compound  space group  case  theory  remark  result  measured
TaTiCSi  R3m  -  DFT (PBEsol)  -  formation enthalpy -0.6 eV atom⁻¹  -
RuZrSr2O6  I4/m  -  DFT (PBE)  -  unit-cell parameter a 5.699 Å; unit cell dimension c 8.164 Å; mass per unit volume 5.805 g/cc; mean nearest-neighbor separation 2.137 Å; shortest center-to-vertex distance in the Zr coordination polyhedron 2.082 Å; longest Zr bond length in the first coordination shell 2.086 Å  -
rock-salt NaCl  Fm-3m  +3% uniaxial strain along [111]  DFT (PBEsol)  -  unit-cell parameter a 5.619 Å; mass per unit volume 2.190 g/cc; mean nearest-neighbor separation 2.810 Å; shortest center-to-vertex distance in the Cl coordination polyhedron 2.810 Å; longest Cl bond length in the first coordination shell 2.810 Å; average lateral strain -0.865 %  unstrained NaCl (cubic, Fm-3m): a = 5.64 Å; unstrained NaCl (rock salt, Fm-3m): density 2.17 g/cm³
Cd4SSeTe2  Pm  -  DFT (PBE)  -  electron effective mass 0.06 m_0  -
AlGa3P4  Cm  (010) biaxial strain, ε = -2%  r2SCAN meta-GGA  -  unit-cell parameter a 12.54 Å; unit-cell edge length b 3.904 Å; unit cell dimension c 6.548 Å; mass per unit volume 3.789 g/cc; mean nearest-neighbor separation 2.330 Å; shortest center-to-vertex distance in the Ga coordination polyhedron 2.329 Å  -
Ba2Cs2Cl3Br3  Pmm2  -  r2SCAN meta-GGA  doubtful  mh* (harmonic average over directions) 2.459 m_0  -
PdPtSi  Pm  -  DFT-LDA  -  calculated band gap 0.0 eV  -
cubic ZrN  -  -  PW91  -  bulk modulus K 252 GPa  bulk modulus 216 GPa (single crystal, from measured single-crystal elastic constants)
GeSi2N4  Cc  -3% biaxial strain in the (001) plane, other dimensions held  DFT (PBEsol)  -  electron effective mass 0.68 m_0  -
AuMn  Pm-3m  -  DFT (PBEsol)  not the ground state  D(E) averaged from about 0.2 eV below to about 0.2 eV above EF 0.625 states/eV per atom; Fermi-surface average of vF 5.990 10⁵ m/s; spin polarization P close to the Fermi level -48.19 %; maximum site-projected spin moment 3.732 μ_B  AuMn (distorted CsCl type, P4/mmm): ordered moment 3.5 μB (for Mn)
HfZrBr3Cl3  P31m  at 1 GPa  DFT-LDA  doubtful: the average over energy may be far from the value at the Fermi level itself, and can even change the other way  D(E) averaged from about 0.2 eV below to about 0.2 eV above EF 0.346 states/eV per atom  -
ZnMgO2  P-6m2  -  WC  -  mean atomic volume 11 A^3/atom  -